DFT-PBEsol gives Pt1 Te1 (space group No. 187) a density of states within about 0.2 eV of the Fermi level of 0.587 states/eV per atom, a mean Fermi velocity of 5.220 10⁵ m/s, a Drude plasma energy (mean over directions) of 5.227 eV, a Drude plasma energy (in the basal plane) of 4.070 eV, a Drude plasma energy (along c) of 6.989 eV and a resistivity times mean free path, ρλ (mean over directions) of 11.56 10⁻¹⁶ Ω m².
Measurements on unstrained Cu (Fm-3m) find a plasma energy of 8.8 eV (Drude fit to optical data) and a plasma energy of 9.04 eV (unscreened Drude value). DFT-PBEsol gives fcc Cu ((001) biaxial strain, ε = -1.6%) a density of states within about 0.2 eV of the Fermi level of 0.297 states/eV per atom, a mean Fermi velocity of 10.88 10⁵ m/s, a Drude plasma energy (mean over directions) of 9.128 eV, a Drude plasma energy (in the basal plane) of 9.115 eV, a Drude plasma energy (along c) of 9.152 eV and a resistivity times mean free path, ρλ (mean over directions) of 6.455 10⁻¹⁶ Ω m².
PBEsol+SOC gives tetragonal LaC₂ a density of states within about 0.2 eV of the Fermi level of 0.323 states/eV per atom and a mean Fermi velocity of 7.491 10⁵ m/s.
DFT-PBE predicts that Al2 Ru3 Ti1 (space group No. 123) has a density of states within about 0.2 eV of the Fermi level of 0.662 states/eV per atom.
PW91 predicts that Al2 Rh1 Ti1 (space group No. 123) has a density of states within about 0.2 eV of the Fermi level of 0.755 states/eV per atom and a mean Fermi velocity of 3.627 10⁵ m/s.
DFT-PBE predicts that Ca1 Sb2 Zn2 (space group No. 164) has a density of states within about 0.2 eV of the Fermi level of 0.037 states/eV per atom.
DFT-PBE predicts that Al1 C1 N1 Zr1 (space group No. 160) has a density of states within about 0.2 eV of the Fermi level of 0.045 states/eV per atom.
DFT-PBE predicts that rock-salt ScN (space group No. 225) (external pressure of 6 GPa) has a density of states within about 0.2 eV of the Fermi level of 0.026 states/eV per atom.
DFT-PBEsol predicts that LiMgPdCd (space group F-43m) has a density of states within about 0.2 eV of the Fermi level of 0.354 states/eV per atom, a mean Fermi velocity of 9.547 10⁵ m/s, a shear modulus (Hill average) of 27.05 GPa, a Young's modulus (Hill average) of 72.51 GPa, an elastic constant C11 of 88.19 GPa and an elastic constant C12 of 69.32 GPa.
DFT-PBEsol predicts that α-Pt₂Si (+2.25% [100] uniaxial strain, lateral dimensions fixed) has a density of states within about 0.2 eV of the Fermi level of 0.268 states/eV per atom, a mean Fermi velocity of 9.832 10⁵ m/s, a Drude plasma energy (mean over directions) of 7.068 eV, a resistivity times mean free path, ρλ (mean over directions) of 10.94 10⁻¹⁶ Ω m², an energy relative to the unstrained cell of 7.791 meV/atom and a uniaxial stress, positive in tension of 6.981 GPa.
PBE+D3 gives B1 LaSb ((001) biaxial strain, ε = -2%) (remark: doubtful) a density of states within about 0.2 eV of the Fermi level of 0.162 states/eV per atom.
DFT-PBEsol gives ScAg2Mg (space group Fm-3m) (on the lattice of ScAg2Al) a density of states within about 0.2 eV of the Fermi level of 0.624 states/eV per atom and a mean Fermi velocity of 5.402 10⁵ m/s.
PBE+D3(BJ) predicts that CaGa (space group Cmcm) has a density of states within about 0.2 eV of the Fermi level of 0.453 states/eV per atom and a mean Fermi velocity of 5.590 10⁵ m/s.
WC gives MoVC2 (space group R-3m) a density of states within about 0.2 eV of the Fermi level of 0.569 states/eV per atom and a mean Fermi velocity of 5.128 10⁵ m/s.
DFT-PBE predicts that Ga3 Nb1 (space group No. 139) ((001) biaxial strain, ε = -1.5%) has a density of states within about 0.2 eV of the Fermi level of 0.170 states/eV per atom, a mean Fermi velocity of 3.541 10⁵ m/s, an energy relative to the unstrained cell of 7.328 meV/atom and a mean in-plane stress, positive in tension of -5.003 GPa.
DFT-PBE gives ZrTiN (space group Pmn21) a density of states within about 0.2 eV of the Fermi level of 0.499 states/eV per atom.
In the lab, In (I4/mmm) shows a plasma energy of 10.9 eV (unrestricted Drude plus two-Lorentz fit). DFT-r2SCAN gives body-centered tetragonal In a density of states within about 0.2 eV of the Fermi level of 0.430 states/eV per atom, a mean Fermi velocity of 15.73 10⁵ m/s, a Drude plasma energy (mean over directions) of 10.92 eV, a Drude plasma energy (in the basal plane) of 11.14 eV, a Drude plasma energy (along c) of 10.45 eV and a resistivity times mean free path, ρλ (mean over directions) of 6.941 10⁻¹⁶ Ω m².
DFT (LDA) predicts that Ag1 Al1 Cu1 Nb1 (space group No. 99) has a density of states within about 0.2 eV of the Fermi level of 0.299 states/eV per atom and a mean Fermi velocity of 6.458 10⁵ m/s.
RPBE gives δ-AuSn (space group P63/mmc) (+2% biaxial strain in the (11-20) plane) a density of states within about 0.2 eV of the Fermi level of 0.324 states/eV per atom and a mean Fermi velocity of 11.41 10⁵ m/s.
rev-vdW-DF2 gives CaF2-type PtAl₂ a density of states within about 0.2 eV of the Fermi level of 0.395 states/eV per atom, a mean Fermi velocity of 9.884 10⁵ m/s, a Drude plasma energy (mean over directions) of 7.925 eV and a resistivity times mean free path, ρλ (mean over directions) of 8.286 10⁻¹⁶ Ω m².
DFT-PBE predicts that Al2 Cu1 (space group No. 123) (constrained to the IrAl₂ lattice) has a density of states within about 0.2 eV of the Fermi level of 0.340 states/eV per atom and a mean Fermi velocity of 9.766 10⁵ m/s.
DFT-r2SCAN gives Hf2 Si1 (space group No. 140) (constrained to the Hf₂Ge lattice) a density of states within about 0.2 eV of the Fermi level of 0.371 states/eV per atom, a Drude plasma energy (mean over directions) of 3.576 eV, a Drude plasma energy (in the basal plane) of 2.780 eV, a Drude plasma energy (along c) of 4.787 eV, a resistivity times mean free path, ρλ (mean over directions) of 20.00 10⁻¹⁶ Ω m² and a resistivity times mean free path, ρλ (in the basal plane) of 30.45 10⁻¹⁶ Ω m².
optB88-vdW gives TaRuCo2 (space group P4/mmm) a density of states within about 0.2 eV of the Fermi level of 1.054 states/eV per atom and a mean Fermi velocity of 3.216 10⁵ m/s.
PBE+SOC gives L12 YPt3 (space group Pm-3m) a density of states within about 0.2 eV of the Fermi level of 0.717 states/eV per atom.
Measurements on Au (Fm-3m) find a shear modulus of 28 GPa (hard), a Young's modulus of 81 GPa (fcc), a C11 of 186 GPa (fcc) and a C12 of 161 GPa. DFT-PBE gives fcc Au a density of states within about 0.2 eV of the Fermi level of 0.291 states/eV per atom, a mean Fermi velocity of 13.29 10⁵ m/s, a shear modulus (Hill average) of 19.11 GPa, a Young's modulus (Hill average) of 54.86 GPa, an elastic constant C11 of 156.2 GPa and an elastic constant C12 of 134.0 GPa.
DFT-PBEsol gives NbTi3N4 (space group P4/mmm) a density of states within about 0.2 eV of the Fermi level of 0.406 states/eV per atom, a shear modulus (Hill average) of 185.2 GPa, a Young's modulus (Hill average) of 463.1 GPa, an elastic constant C11 of 536.8 GPa, an elastic constant C12 of 265.9 GPa and an elastic constant C13 of 123.0 GPa.
WC gives half-Heusler MgNiSb (space group F-43m) a density of states within about 0.2 eV of the Fermi level of 0.474 states/eV per atom and a mean Fermi velocity of 6.826 10⁵ m/s.
SCAN predicts that Cu1 Pt1 (space group No. 194) has a density of states within about 0.2 eV of the Fermi level of 1.200 states/eV per atom and a mean Fermi velocity of 2.912 10⁵ m/s.
DFT-r2SCAN gives Al5 Pt1 (space group No. 123) (constrained to the NiAl₅ lattice) a density of states within about 0.2 eV of the Fermi level of 0.332 states/eV per atom.
SCAN gives Zr (space group Fm-3m) a density of states within about 0.2 eV of the Fermi level of 1.437 states/eV per atom and a mean Fermi velocity of 4.960 10⁵ m/s.
DFT-r2SCAN gives Ag1 Ti3 (space group No. 139) a density of states within about 0.2 eV of the Fermi level of 1.367 states/eV per atom and a mean Fermi velocity of 2.090 10⁵ m/s.
DFT-PBEsol gives ordered Hf₀.₅Zr₀.₅N (space group No. 123) (constrained to the HfZrC₂ lattice) a density of states within about 0.2 eV of the Fermi level of 0.337 states/eV per atom, a mean Fermi velocity of 9.454 10⁵ m/s, a Drude plasma energy (mean over directions) of 8.598 eV, a Drude plasma energy (in the basal plane) of 8.596 eV, a Drude plasma energy (along c) of 8.600 eV and a resistivity times mean free path, ρλ (mean over directions) of 6.818 10⁻¹⁶ Ω m².